First-principles data

crystal & space group & case & experiment & functional & remark & highest Γ-point phonon frequency [cm^-1] \\
\hline
SrNiSeO6 & P312 & at 2 GPa & - & r2SCAN & without LO-TO splitting & 733 \\
Cd$_{5}$ZnS$_{4}$Te$_{2}$ & P3m1, trigonal & - & - & PBEsol & without LO-TO splitting & 307 \\
cubic titanium monocarbide & - & - & - & MEAM (force field) & without LO-TO splitting & 695 \\
GaAlPN & P3m1 & - & - & PBEsol & without LO-TO splitting & 659 \\
indium gold antimonide In$_{2}$Au$_{3}$Sb$_{5}$ & R3m, rhombohedral & - & - & PET-MAD-S 1.6 (machine-learned potential) & without LO-TO splitting & 169 \\
europium zinc gallium silicide EuZn$_{2}$GaSi & I4mm, tetragonal & - & - & HSE06 & without LO-TO splitting & 329 \\
hexagonal yttrium(III) oxide & P$\bar{3}$m1, trigonal & +1.8% shear strain between [0001] and [11-20] & unstrained Y2O3 (Ia-3): highest zone-centre phonon = 592 cm⁻¹ (powder, Raman) & r2SCAN+D3(BJ) & without LO-TO splitting & 513 \\
Y$_{3}$PdZn$_{2}$ intermetallic & P$\bar{3}$m1, trigonal & - & - & PBEsol & without LO-TO splitting & 174 \\
Zr$_{3}$Mo intermetallic & Immm, orthorhombic & - & - & EAM (force field) & without LO-TO splitting & 230 \\
langasite-type Ca$_{3}$Ga$_{3}$Si$_{2}$TaO$_{14}$ & - & - & - & PBEsol & without LO-TO splitting & 974 \\
tungsten germanide WGe & P2$_{1}$3, cubic & - & - & HSE06 & without LO-TO splitting & 301 \\
tin germanide SnGe$_{3}$ & R$\bar{3}$m, rhombohedral & +1% uniaxial strain along [11-20] & - & r2SCAN & without LO-TO splitting & 280 \\
KNaMg$_{2}$Bi$_{2}$ intermetallic & P4mm, tetragonal & - & - & r2SCAN & without LO-TO splitting & 257 \\
A15 V3Sn & Pm-3n & -0.5% biaxial strain in the (001) plane & - & r2SCAN & without LO-TO splitting & 267 \\
ScAuIn intermetallic & F$\bar{4}$3m, cubic & - & - & PBEsol & without LO-TO splitting & 196 \\
Ba2MnTeO6 & Fm-3m & +1.5% biaxial strain in the (001) plane, other dimensions held & - & HSE06 & not the ground state; without LO-TO splitting & 696 \\